Simulation summary

Q: What does r2SCAN meta-GGA give for Y6GeTe2S3 [C2/m]?
A: The unscreened plasma energy of free electrons is 3.36 eV, the least unscreened plasma energy over polarisations is 3.11 eV, the lowest plasmon is 16.65 eV, the sunlight absorbed by an opaque piece is 55 %, the daylight through a 10 nm film is 55 % and the width of hyperbolic range is 0.00 eV.

In the lab, CaAgAs (P-62m) shows a volume of 21.32 Å³/atom (diffraction).
Q: What does r2SCAN meta-GGA give for CaAgAs [P63mc]?
A: The volume is 22.1 Å³/atom.

Q: What does r2SCAN+rVV10 shifted to the HSE06 gap give for Mg5Rb2As4 [Cmcm]?
A: The refractive index at 589 nm (along a) is 3.07, the refractive index at 589 nm (along b) is 3.13 and the refractive index at 589 nm (along c) is 3.10.

Task: estimate the r2SCAN+rVV10 result for RbAt2F [P4/mmm].
Answer: nearest neighbours (At–F) 2.62 Å and nearest neighbours (Rb–F) 3.00 Å

Q: What does r2SCAN meta-GGA give for Ga4Au2Mg3 [C2/m]?
A: The interband ε2 (3 eV) is 15 and the interband ε2 (5 eV) is 3.5.

Q: What does r2SCAN meta-GGA give for RuNi5 [Cmmm]?
A: The field gradient Vzz (Ru) is 0.28 ×10²¹ V/m², the field gradient's asymmetry (Ru) is 0.82, the quadrupole coupling size (Ru) is 3.11 MHz and the highest NQR line (Ru) is 0.846 MHz.

Q: What does r2SCAN meta-GGA give for Mn6NiPt [P4/mmm]?
A: The sizes of spin moments (with spin-orbit coupling, Mn) is 3.73 μB, the sizes of spin moments (with spin-orbit coupling, Ni) is 0.31 μB and the net spin moment (with spin-orbit coupling) is 7.94 μB per formula unit.

Task: estimate the r2SCAN+rVV10 result for Bi2PtTe [R-3m].
Answer: colour CIELAB (L*) 92, colour CIELAB (a*) -1, colour CIELAB (b*) 4 and colour CIELAB (C*) 4